CsPbI3 in No. 63 | PET-OMAD-S (machine-learned potential) | formation energy per atom -1.16 eV/atom [lab value: CsPbI3 (Pnma): formation enthalpy = -538.9 kJ/mol (solution calorimetry in DMSO)]
Ta2VFe (110) in No. 123, 4.3 Å slab | HSE06 | theoretical energy band gap 0.00 eV